Simulation summary

When C6H10O6 (C2) (at a pressure of 6 GPa) is calculated with SevenNet-l3i5+D3(BJ) (machine-learned potential), the volume is 7 Å³/atom. Measurements on C6H10O6 (C2) at ambient pressure find a volume of 9.23 Å³/atom (296 K, diffraction).
We ran DFT (PBEsol) on GaAlSTeSe (P1) (-1% (100) biaxial strain) and found that its electron effective mass is 0.25 m_e.
We ran LDA+U on CaFeSb2O6 (R3) and found that its largest spin moment on one atom is 3.602 μB.
We ran DFT (PBEsol) on Ta4FeCu3 (Pmmm) and found that its density is 13.92 g/cm³, its mean distance to the nearest neighbour is 2.626 Å, its lattice constant a is 3.076 Å, its lattice constant b is 4.354 Å, its lattice constant c is 8.643 Å and its mean distance from the Ta site to its first shell of neighbours is 2.804 Å.
We ran WC on CsCl-type cobalt monosilicide (-4.5% biaxial (001) strain at constant perpendicular cell length) and found that its magnetic moment is 0.2 μB/atom.
When MnCrF6 (R-3) is calculated with DFT (PBEsol), the volume is 12 Å³/atom.
When Ir3NiCu2 (P4mm) (fixed Co3NiCu2 cell) is calculated with r2SCAN meta-GGA, the mean distance to the nearest neighbour is 2.442 Å and the mean distance from the Ir site to its 12 nearest neighbours is 2.528 Å.
When A15 columbium is calculated with rev-vdW-DF2, the density of states within about 0.2 eV of the Fermi level is 1.455 states/eV per atom.
When ordered GaP0.5As0.5 (P4/mmm) (fixed In2PAs cell) is calculated with HSE06 hybrid DFT (remark: doubtful), the density of states within about 0.2 eV of the Fermi level is 0.545 states/eV per atom.
When Ca4Co3Ir3Pb2 (R-3m) (+3% biaxial (0001) strain at constant perpendicular cell length) is calculated with PBEsol+DMFT, the largest lasting moment of a d shell in the paramagnet is 1.405 μB, the largest instantaneous moment of a d shell is 1.767 μB and the mass enhancement of the quasiparticles is 5.325.
When C4HN5 (P2_1/c) (at a pressure of 2 GPa) is calculated with r2SCAN+D3(BJ)-ATM, the volume is 11 Å³/atom. When C4HN5 (P21/c) at ambient pressure is measured, the volume is 12.52 Å³/atom (110 K, diffraction).
When VMo2Se2Te4 (P3m1) is calculated with r2SCAN+rVV10, the magnetic moment is 0.1 μB/atom.